DFT results

Formula, Space group, Case, Method, Remark, Result, experiment
rock salt ZnO, -, -, HSE06, -, calculated largest energy gap near the Fermi level 2.657 eV; calculated HOMO-LUMO gap 2.657 eV, ZnO (P63mc): band gap = 3.2 eV (300 K)
MnMgRb2F6, "P4/mmm, No. 123", "neutral rubidium monovacancy, 30-atom supercell", DD-r²SCANH, not the ground state, calculated largest energy gap near the Fermi level 3.563 eV; net magnetic moment of the simulation cell (spin only) 14 μ_B; largest local magnetic moment (spin contribution) 4.666 μ_B, -
NiRb3O2, "P42/mnm, No. 136", "rhodium replacing nickel, 1 out of 4", BEEF-vdW, doubtful, calculated largest energy gap near the Fermi level 0.562 eV, -
W2NbVO10, "P4mm, No. 99", "neutral oxygen monovacancy (next to 1 V and 1 W), 28-atom supercell", HSE06, -, calculated largest energy gap near the Fermi level 1.502 eV; calculated HOMO-LUMO gap 0.922 eV; net magnetic moment of the simulation cell (spin only) 2 μ_B; largest local magnetic moment (spin contribution) 1.691 μ_B, -
Zn2Mg2S3Se, "Pm, No. 6", "neutral magnesium monovacancy (next to 4 S), 32-atom supercell", revPBE0, -, calculated largest energy gap near the Fermi level 3.184 eV; calculated HOMO-LUMO gap 0.659 eV; net magnetic moment of the simulation cell (spin only) 2 μ_B; largest local magnetic moment (spin contribution) 0.468 μ_B, -
Ca4PBr5, "C2/m, No. 12", "germanium replacing phosphorus, 1 out of 4", HSE06, -, calculated largest energy gap near the Fermi level 1.214 eV; calculated HOMO-LUMO gap 1.214 eV; net magnetic moment of the simulation cell (spin only) 1 μ_B; largest local magnetic moment (spin contribution) 0.422 μ_B, -
beta-As2Te3, "R-3m, No. 166", -, sX-LDA, -, calculated largest energy gap near the Fermi level 0.340 eV; calculated HOMO-LUMO gap 0.340 eV, As2Te3 (amorphous): optical gap = 0.87 eV
Cd8S4SeTe3, "P1, No. 1", "neutral selenium antisite on the sulfur site (site 3 of 4), 32-atom supercell", HSE06, -, calculated largest energy gap near the Fermi level 1.081 eV; calculated HOMO-LUMO gap 1.081 eV, -
TlRbBr3, "R-3, No. 148", "zinc replacing thallium (site 1 of 2), 1 out of 6", HSE06, -, calculated largest energy gap near the Fermi level 1.565 eV; calculated HOMO-LUMO gap 0.000 eV, -
cotunnite-type CaF2, -, "barium replacing calcium, doped with 25% barium", HISS, -, calculated largest energy gap near the Fermi level 10.27 eV; calculated HOMO-LUMO gap 10.27 eV, undoped CaF2 (Fm-3m): band gap = 12.2 eV
Zn3S2Se, P-4m2, "Br substituting for S (site 2 of 2), 1 in 16", GAM, -, calculated largest energy gap near the Fermi level 1.901 eV; calculated HOMO-LUMO gap 0.000 eV, -
Mn3ZnO7, "R-3, No. 148", -, HSE06, not the ground state, calculated largest energy gap near the Fermi level 3.476 eV; calculated HOMO-LUMO gap 3.476 eV; largest local magnetic moment (spin contribution) 2.749 μ_B, -
UBaO4, "Pbcm, No. 57", -, DD-r²SCANH, -, calculated largest energy gap near the Fermi level 4.874 eV; calculated HOMO-LUMO gap 4.874 eV, -
Al2Ga3In2P7, "R3m, No. 160", "germanium replacing aluminum (site 1 of 2), doped with 16.7% germanium", r²SCAN+D3(BJ)-ATM, doubtful, calculated largest energy gap near the Fermi level 0.726 eV, -
LiNbO3-type TiZnO3, -, "manganese replacing zinc, doped with 12.5% manganese", r2SCAN, -, calculated largest energy gap near the Fermi level 1.619 eV; calculated HOMO-LUMO gap 1.619 eV, undoped TiZnO3 (R-3): band gap = 3.06 eV
AlSb, "P42/mnm, No. 136", -, HSE06, -, calculated largest energy gap near the Fermi level 1.326 eV; calculated HOMO-LUMO gap 1.326 eV, AlSb (F-43m): band gap = 1.6 eV (300 K)
Zn4SSe2Te, "Cm, No. 8", "arsenic replacing sulfur, 1 out of 4", HSE06, -, calculated largest energy gap near the Fermi level 1.902 eV; calculated HOMO-LUMO gap 0.000 eV, -
HgCrF6, R-3, "Cd substituting for Hg, 1 in 4", revPBE0, doubtful, calculated largest energy gap near the Fermi level 3.628 eV, -
FeB2O4, "C2/c, No. 15", "neutral oxygen monovacancy (4-fold site), 28-atom supercell", LC-ωPBE, not the ground state, calculated largest energy gap near the Fermi level 6.409 eV; calculated HOMO-LUMO gap 6.409 eV; net magnetic moment of the simulation cell (spin only) 14 μ_B; largest local magnetic moment (spin contribution) 3.559 μ_B, -
Sn2Pb4Se5Te, "P3m1, No. 156", "neutral lead monovacancy (site 2 of 4), 36-atom supercell", SCAN, -, calculated largest energy gap near the Fermi level 0.379 eV; calculated HOMO-LUMO gap 0.000 eV, -
ZrCdF6, "Fm-3m, No. 225", "neutral cadmium antisite on the zirconium site, 32-atom supercell", HSE06, -, calculated largest energy gap near the Fermi level 5.731 eV; calculated HOMO-LUMO gap 0.826 eV; net magnetic moment of the simulation cell (spin only) 2 μ_B; largest local magnetic moment (spin contribution) 0.360 μ_B, -
K2Ca2SbBi, P4mm, "Te substituting for Bi, 1 in 4", HSE06, -, calculated largest energy gap near the Fermi level 1.654 eV; calculated HOMO-LUMO gap 0.000 eV, -
GaInS3, "P61, No. 169", -, LDA, -, calculated largest energy gap near the Fermi level 2.064 eV; calculated HOMO-LUMO gap 2.064 eV, band gap = 2.73 eV (imaging spectroscopic ellipsometry)
W2GaCuO8, "C2/c, No. 15", "phosphorus replacing oxygen (next to 1 Cu and 2 W), 1 out of 32", HISS, -, calculated largest energy gap near the Fermi level 1.687 eV; calculated HOMO-LUMO gap 1.687 eV; net magnetic moment of the simulation cell (spin only) 1 μ_B; largest local magnetic moment (spin contribution) 0.430 μ_B, -